Calculated properties

formula & space group & case & method & remark & theoretical VBM–CBM gap [eV] & measured \\
\hline
1T-TiTe2 & P-3m1, no. 164 & uniaxial [11-20] strain of -1% & PBEsol+DMFT & - & 0.0 & unstrained TiTe2 (P-3m1): band gap 0 eV (metallic, no gap) \\
C10H10Br2N2 & P-1, no. 2 & pressurized to 4 GPa & HISS & - & 2.1 & - \\
Ti2RhNiAg2Al2 & F222, no. 22 & - & HSE06 hybrid DFT & - & 0.0 & - \\
Sn4Se3Te & - & sheet & HSEsol & - & 0.9 & - \\
Ba2NbMoO6 & Fm-3m, no. 225 & pressurized to 20 GPa & MS-PBEl & not the ground state & 0.0 & - \\
NiAlAsSe & R3m, no. 160 & with the lattice vectors of ZnAlAsSe & HSE06 hybrid DFT & - & 0.0 & - \\
B2 TaRu & Pm-3m, no. 221 & - & AM05 & - & 0.0 & - \\
Al2Ga2S5Se & C2, no. 5 & biaxially strained by +1.5% in the (001) plane, cell otherwise fixed & r2SCAN meta-GGA & - & 1.5 & - \\